CsRb3Te2Cl8Br4 (P-4m2) | r2SCAN+SOC | heat of formation: -1.43 eV/atom
Mg2TaPt3 (P4/mmm, No. 123), Zn on the Mg site, 1 in 8 | PET-OMat-S (machine-learned potential) | ΔE_sub: 0.42 eV
LaZn4 (Cmcm, No. 63), (100) face, 6.2 Å film | r2SCAN+SOC (remark: doubtful) | average DOS within approximately ±0.2 eV of the Fermi level: 0.685 states/eV per atom
stannite Cu2ZnSnS4, Se on the Sn site, 1 in 4 | r2SCAN+SOC (remark: doubtful: it includes the strain energy of another functional's geometry) | ΔE_sub: 2.91 eV
NiCuAl4 (P-3m1, No. 164) | GGA-PBEsol (remark: without LO-TO splitting) | highest-frequency Γ mode without LO–TO splitting: 357 cm⁻¹
Ir5InAl4 (P4/mmm, No. 123) | GGA-PBEsol | average DOS within approximately ±0.2 eV of the Fermi level: 0.245 states/eV per atom | GH: 108.3 GPa | E_Hill: 281.1 GPa | stiffness matrix element C11: 398.6 GPa | stiffness matrix element C12: 132.2 GPa | stiffness matrix element C13: 171.8 GPa
Ta2ZnBr5Cl (Cm, No. 8) | rev-vdW-DF2 | average volume per atom: 23.7 Å³/atom
Cd4ZnSSe4 (R3m, No. 160) | r2SCAN meta-GGA | heat of formation: -0.77 eV/atom
Sc6SiSe3S2 (C2/m), (010) surface, 5.6 Å film | r2SCAN meta-GGA | γ_surf: 1.03 J m⁻²
Ba2InPbP, (010)-oriented film, about 10 Å thick (on the ordered crystal's own axes), with Al for the outermost In | HSEsol | theoretical direct band gap: 0.546 eV
cubic InP (F-43m, No. 216), (110) face, 10.4 Å film | mBEEF | CBM depth below vacuum: 4.05 eV [observed: electron affinity 4.4 eV ((110) face, derived from the photoelectric threshold)]
Mg5Cu, (10-10)-oriented film, about 9 Å thick ({11-20} on the underlying hexagonal axes) | HSE06 hybrid DFT | average DOS within approximately ±0.2 eV of the Fermi level: 0.365 states/eV per atom
HfCu4Zn4 (I4/mmm, No. 139), (100) face, 4.2 Å film | HSE06 hybrid DFT (remark: doubtful: it includes the strain energy of another functional's geometry) | γ_surf: 1.42 J m⁻²
Rb2VF4 (I4/mmm, No. 139), Ba on the Rb site, 1 in 8 | r2SCAN+rVV10 | theoretical largest eigenvalue gap in the neighborhood of the Fermi level: 1.669 eV | theoretical HOMO-LUMO gap: 0.000 eV
RbScS2 (R-3m), (11-20) surface, 7.6 Å film | TASK | CBM depth below vacuum: 1.40 eV
Nb10Si6C (P-31m, No. 162), neutral Nb self-interstitial, 34-atom cell | r2SCAN+SOC | average DOS within approximately ±0.4 eV of the Fermi level: 0.456 states/eV per atom
Ti2GaC MAX phase, Mn on the Ga site, 1 in 8 | r2SCAN meta-GGA | unit-cell parameter a: 3.059 Å | c lattice constant: 13.49 Å | average distance from the impurity site to the 12 nearest atoms: 2.961 Å | atomic volume change ΔΩ/Ω0: 0.395 %
Rh5CoAl4 (P4/mmm), (110) surface, 4.2 Å film | HSE06 hybrid DFT | theoretical bandgap energy: 0.00 eV
HgS (Pmmn, No. 59), (001) face, 12.4 Å film | EV93 | theoretical bandgap energy: 0.00 eV [observed: bulk HgS (cinnabar (alpha), P3121): band gap 2.1 eV (direct)]
CaScAu4Al2 (R-3m, No. 166), Sn on the Al site, 1 in 8 | GGA-PBEsol | ΔE_sub: 0.19 eV
Cs2IrOCl5 (Cmcm, No. 63), N on the O site, 1 in 4 | HSE06 hybrid DFT | theoretical HOMO-LUMO gap: 1.981 eV | total magnetization of the cell: 7 μ_B | max. atomic spin moment ms: 0.870 μ_B
HfTiAuCu (P4mm, No. 99), (110) face, 9.3 Å film | HISS | theoretical bandgap energy: 0.00 eV
In4PAsSb2 (P3m1, No. 156), (11-20) face, 8.8 Å film | GGA-PBEsol | VBM depth below vacuum: 4.93 eV
PtSnTe (Pca2_1, No. 29) | r2SCAN+SOC (remark: doubtful: the average over energy may be far from the value at the Fermi level itself, and can even change the other way) | average DOS within approximately ±0.4 eV of the Fermi level: 0.115 states/eV per atom
perovskite YGaO3 (Pnma, No. 62), Sn on the Ga site, 1 in 8 | HSE06 hybrid DFT | theoretical largest eigenvalue gap in the neighborhood of the Fermi level: 4.853 eV | theoretical HOMO-LUMO gap: 0.000 eV
Ta2Rh2In (I4/mmm, No. 139), (001) face, 8.4 Å film | r2SCAN meta-GGA | average nearest-neighbour interatomic distance: 2.660 Å | film thickness (nucleus to nucleus): 6.550 Å | shortest interatomic distance: 2.589 Å
Sc2Ta3C4 (C2/m), (001) surface, 13.7 Å film | GGA-PBEsol | γ_surf: 1.78 J m⁻²
Sn2Mo2S5Se3 (Cm, No. 8) | PET-MAD-S 1.6+D3(BJ) (machine-learned potential) (remark: without LO-TO splitting) | highest-frequency Γ mode without LO–TO splitting: 412 cm⁻¹
In4PAs3 (Pm, No. 6), neutral antisite P on the As sublattice (site 3 of 3), 32-atom cell | HSE06 hybrid DFT | theoretical largest eigenvalue gap in the neighborhood of the Fermi level: 0.639 eV | theoretical HOMO-LUMO gap: 0.639 eV
orthorhombic NiSe2, (100) face, 7.3 Å film | HSE06 hybrid DFT | average DOS within approximately ±0.2 eV of the Fermi level: 0.662 states/eV per atom
AlB2P2As (C2), (100) surface, 15.4 Å film | GGA-PBEsol | γ_surf: 1.34 J m⁻²
MnTeMoO6, ultrathin sheet | optPBE-vdW | theoretical largest eigenvalue gap in the neighborhood of the Fermi level: 0.941 eV | theoretical HOMO-LUMO gap: 0.941 eV